At the LDA level, 312 MAX phase Ti3C2Ge shows a DOS near EF (about ±0.4 eV) of 0.300 states/eV per atom.
At the revPBE level, orthorhombic PtPdSi2 [Pmc2_1] (remark: doubtful: it includes the strain energy of another functional's geometry) shows an E_form of -0.54 eV per atom.
According to r2SCAN, hexagonal WMoN2 [P6_3/mmc] has a DOS near EF (about ±0.4 eV) of 0.347 states/eV per atom.
At the RPBE+D3 level, the (0001) face of hexagonal Li3Sb [P6_3/mmc] (4.2 Å slab) shows a theoretical minimum direct energy gap of 1.114 eV. In the lab, Li3Sb (Fm-3m) shows a smallest direct gap of 3.1 eV (film, optical).
At the PBEsol level, a Sb_Ti center in ilmenite-type MnTiO3 (1 in every 8 substituted) (remark: doubtful) shows a ΔE_sub of 6.58 eV.
According to PBE+D3(BJ), rock salt LiCl has an E_form of -1.97 eV per atom. In the lab, it shows a formation enthalpy of -408.8 kJ/mol (cubic, 298 K).
According to PBEsol, orthorhombic TaNbP2 [Pmm2] has an atomic volume of 15.5 Å^3/atom.
At the HSE06 level, the (11-20) face of rhombohedral HgZnSeTe [R3m] (8.8 Å slab) shows an E_vac − E_CBM of 4.01 eV.
According to r2SCAN, the (100) surface of LaTaO4 [I-4m2] (10.0 Å film) has an E_vac − E_CBM of 2.85 eV.
At the PW91 level, a neutral N interstitial in ScN [I4/mmm] (under -3% of biaxial strain in the (001) plane, 32-atom cell) shows a net μ_spin per cell of 1.074 μB and a maximum spin magnetic moment on a single atom of 0.260 μB.
At the PBE+D2 level, a Sb_Se center (site 5 of 7) in monoclinic Mo4SSe7 [Pm] (1 in every 14 substituted) (remark: doubtful: it includes the strain energy of another functional's geometry) shows a ΔE_sub of 1.90 eV.
According to MACE-MPA-0+D3(BJ) (machine-learned potential), an As_Te center (site 1 of 5) in rhombohedral BiSb3STe5 [R3m] (1 in every 20 substituted) has a ΔE_sub of 0.53 eV.
At the PBEsol level, a Cd_Sn⁰ center in orthorhombic CdZnSnO4 [Imma] (periodic cell with 28 atoms) shows a theoretical largest eigenvalue gap in the neighborhood of the Fermi level of 0.566 eV and a theoretical E_gap (HOMO-LUMO) of 0.000 eV.
At the MACE-MPA-0 (machine-learned potential) level, AlIn3S6 [R3] shows a bulk modulus B of 78 GPa.
At the PBEsol level, the (11-20) face of trigonal Ga2AlP2Sb [P3m1] (8.0 Å slab) shows a theoretical minimum direct energy gap of 1.165 eV.
At the r2SCAN level, a v_Ga⁰ center (6-fold site) in monoclinic GaAlO3 [Cm] (30-atom supercell, referenced to the pure elements) shows a ΔEf of 10.12 eV.
According to r2SCAN, monoclinic HfZr3Se2S6 [C2] has an atomic volume of 24.6 Å^3/atom.
According to HSE06@PBE, InGa3S4 [P3m1] has a theoretical largest eigenvalue gap in the neighborhood of the Fermi level of 2.022 eV and a theoretical E_gap (HOMO-LUMO) of 2.022 eV.
At the PBE0@PBE level, the (0001) surface of α-Ga2O3 [R-3c] (9.1 Å film) shows a valence band maximum below the vacuum level of 8.56 eV.
At the HSE06@PBE level, sinoite (Si2N2O) shows a theoretical band gap of 6.58 eV.
At the PBE level, the (010) face of monoclinic Be3Zn3S4Se2 [Cm] (16.8 Å slab) shows a valence band maximum below the vacuum level of 6.06 eV.
At the PW91 level, the (10-11) face of rhombohedral AgAl [R-3m] (5.1 Å slab) shows a work function of 4.12 eV.
At the PBEsol level, the (100) surface of W4Mo [C2/m] (19.3 Å film) shows a mean nearest-neighbour distance of 2.654 angstrom, a separation of the film's two opposite outermost atomic planes of 17.65 angstrom and a minimum interatomic distance of 2.505 angstrom.
According to SevenNet-l3i5 (machine-learned potential), NaCuO2 [C2/m] has an arithmetic mean of the Voigt and Reuss shear moduli of 27.96 GPa, a Young's modulus (Voigt–Reuss–Hill average) of 73.23 GPa, a VRH Poisson's ratio of 0.309, a polycrystalline longitudinal sound velocity of 4.987 km s⁻¹, a transverse sound velocity vt of the polycrystalline aggregate of 2.620 km s⁻¹ and a ΘD (elastic) of 380.2 K.
According to PBE+D3(BJ), the (11-20) face of rhombohedral ZnSiN2 [R3m] (7.6 Å slab) has an E_vac − E_CBM of 4.23 eV.
At the SevenNet-0 (machine-learned potential) level, NbVC [P21/m] shows an arithmetic mean of the Voigt and Reuss shear moduli of 69.00 GPa and a Young's modulus (Voigt–Reuss–Hill average) of 183.2 GPa.
According to r2SCAN, monoclinic MgZnCl4 [Pc] has a ΔE_mix vs. Pna21 ZnCl2 and Pna21 MgCl2 of 1.407 meV/atom.
At the rVV10 level, In2SeS [P63mc] shows a bulk modulus B of 29 GPa.
At the PBEsol level, Fe substituting for Si in GeSiO4 [C2221] (1 in 4) (remark: doubtful) shows a ΔE_sub of 6.30 eV.
According to MACE-MPA-0 (machine-learned potential), tetragonal LaSi2NbO8 [I-4m2] (remark: without LO-TO splitting) has a highest phonon wavenumber at q = 0 (without LO–TO splitting) of 986 cm^-1.
According to rev-vdW-DF2, a Ta_Mo⁰ center in hexagonal MoTaS4 [P-6m2] (24-atom supercell, referenced to the pure elements) has a ΔEf of -0.55 eV.
At the PBE level, trigonal CuZnSSe [P3m1] shows an E_form of -0.44 eV per atom.